Computed values

* Au8Pd, (110)-oriented slab, about 12 Å thick ({100} on the underlying cubic axes), with Li for the outermost Au: HSE06 hybrid DFT density of states within about 0.2 eV of the Fermi level 0.245 states/eV per atom
* Sn2Zn2CaBa (P-3m1), (11-20) facet, 4.7 Å film: GGA-PBEsol mean distance to the nearest neighbour 2.851 Å, distance between the film's outermost nuclei 3.378 Å, shortest distance between two atoms 2.675 Å
* Ir3Ti (P6_3/mmc), substitutional vanadium impurity at the Ti site, 1 in 6: GGA-PBEsol substitution energy 0.64 eV
* PtHfGe (Pnma): r2SCAN meta-GGA lattice constant a 6.625 Å, lattice constant b 3.955 Å, lattice constant c 7.659 Å [expt.: a = 6.604, b = 3.952, c = 7.63 Å (X-ray diffraction, on the paper's own axes)]
* Sc6Se5 (C2/m), (010) facet, 11.3 Å film: r2SCAN meta-GGA work function 3.36 eV
* Tl2PdF5 (P4/mmm), neutral interstitial F (F_i), 32-atom cell: r2SCAN meta-GGA (remark: doubtful: the k-mesh, or the interpolation on it, may be too coarse) density of states within about 0.4 eV of the Fermi level 0.092 states/eV per atom
* MoTiSe3Te (P3m1), neutral Te-on-Ti antisite (Te_Ti), 24-atom cell, from the pure elements: SOGGA11 (remark: doubtful: it includes the strain energy of another functional's geometry) formation energy 4.39 eV
* Be2Si2AsP3 (C2): MACE-MPA-0+D3(BJ) (machine-learned potential) bulk modulus 104 GPa